Simulation summary

Formula  Symmetry  Theory  Remark  Result  measured
(001) monoclinic Hf$_{4}$CuSi$_{4}$ surface  C2/m, #12  DFT (r2SCAN)  -  surface energy γ 2.00 J/m²  -
monoclinic LaYO$_{2}$(O$_{2}$)  Cm, #8  hybrid DFT (HSE06)  -  computed energy band gap 5.54 eV  -
trigonal Ti$_{3}$NbAl$_{2}$  P$\bar{3}$m1, #164  DFT (r2SCAN)  -  net spin moment 0.00 μB per atom  -
orthorhombic La$_{2}$InTe  Cmcm, #63  DFT (r2SCAN)  -  volume 33.9 Å³ per atom  -
(11$\bar{2}$0) hexagonal Ca$_{9}$Si$_{5}$ surface  P6$_{3}$/m, #176  RPBE  -  oxygen adsorption energy calculated with the RPBE functional -2.23 eV  -
monoclinic Ag$_{2}$PbO$_{2}$ (silver plumbite)  C2/c, #15  DFT (r2SCAN)  -  volume 17.7 Å³ per atom  volume = 17.34 Å³/atom (diffraction)
hexagonal AcN (actinium mononitride)  P6$_{3}$mc, #186  r2SCAN+rVV10  -  ΔE$_{f}$ -1.33 eV per atom  -
(100) monoclinic Sr$_{3}$Ge$_{2}$Se$_{7}$ surface  P2$_{1}$/c, #14  r2SCAN+rVV10  -  surface energy γ 0.44 J/m²  -
(01$\bar{1}$) triclinic K$_{4}$Bi$_{2}$O$_{5}$ surface  P$\bar{1}$, #2  HSE06, as a correction to r2SCAN+rVV10  -  HSE06 ionisation potential (IP) 4.32 eV; EA (HSE06) 0.64 eV  -
(121) orthorhombic V$_{5}$AlC$_{2}$ surface  Immm, #71  DFT (r2SCAN)  -  workfunction 4.23 eV  -
pilsenite (Bi$_{4}$Te$_{3}$)  -  vdW-DF-cx  -  computed energy band gap 0.00 eV  -
RbFe2P2  I4/mmm  hybrid DFT (HSE06)  -  computed energy band gap 1.18 eV  -
orthorhombic RbCuO$_{2}$  Cmcm, #63  hybrid DFT (HSE06)  -  computed energy band gap 3.02 eV  -
orthorhombic Na$_{2}$RuONBr$_{5}$  Pnma, #62  r2SCAN+rVV10  -  net spin moment 0.00 μB per atom  -
rhombohedral GaSbTe$_{2}$  R$\bar{3}$m, #166  r2SCAN+rVV10  -  net spin moment 0.00 μB per atom  -
tetragonal TlCl$_{2}$  I4$_{1}$/a, #88  r2SCAN+rVV10  -  density ρ 4.99 g/cm3; decomposition energy (negative if stable) 12 meV atom⁻¹; cohesive energy per atom 2.70 eV per atom  density = 4.64 g/cm³ (scheelite type)
tetragonal Ta$_{5}$Sb$_{4}$  I4/m, #87  r2SCAN+rVV10  -  volume 20.8 Å³ per atom  volume = 20.62 Å³/atom (293 K, diffraction)
tetragonal Ti$_{2}$CuSi$_{2}$  P4/mbm, #127  DFT (r2SCAN)  -  volume 14.2 Å³ per atom  -
orthorhombic Mg$_{2}$Hg  Pnma, #62  DFT (r2SCAN)  -  ΔE$_{f}$ -0.23 eV per atom  Mg2Hg (phase not stated): formation enthalpy = -79.9 kJ/mol, or -0.276 eV/atom (298 K, Knudsen effusion mass spectrometry)
Sr8Ga8O19  Cm  hybrid DFT (HSE06)  -  computed energy band gap 3.22 eV  -
monoclinic Sn$_{3}$O$_{4}$ (tritin tetraoxide)  P2$_{1}$/c, #14  DFT (r2SCAN)  -  elongation of the Wulff shape 1.33; degree of flatness of the equilibrium particle shape 6.62; dominant facet family's share of the equilibrium crystal shape (ECS) area 79 %; nanoparticle formation energy (size 5 nm) -1.539 eV per atom  -
tetragonal TlNdTe$_{4}$  P4/nbm, #125  r2SCAN+rVV10  4f moments left out  net spin moment 0.00 μB per atom  -
monoclinic K$_{4}$Fe$_{4}$(PO$_{4}$)$_{5}$  Cc, #9  r2SCAN+U  -  K$_{0}$ 57 GPa  -
orthorhombic AgAuSe  Cmcm, #63  DD-r2SCANH with spin-orbit coupling  -  computed energy band gap 1.23 eV  -